Simulation summary

zirconium titanium oxide (ZrTi₂O) [Cmmm, #65]
functional: LDA
electronic DOS in a window of about ±0.4 eV centered on the Fermi energy: 0.614 states/eV per atom

orthorhombic germanium selenide, uniaxial ε_[010] = +1%, ε_⊥ = 0
functional: sX-LDA
theoretical bandgap energy: 1.23 eV
measured: unstrained GeSe (Pnma): band gap = 1.13 eV (single crystal, room-temperature absorption)

V-Ta-Nb compound VTa₂Nb₂ [P1̄, #2]
functional: PBEsol
electronic DOS in a window of about ±0.4 eV centered on the Fermi energy: 1.406 states/eV per atom

magnesium manganese oxide (Mg₂Mn₃O₈) [P6₃mc, #186]
functional: PBEsol+SOC
magnetic moment: 0.69 μB/atom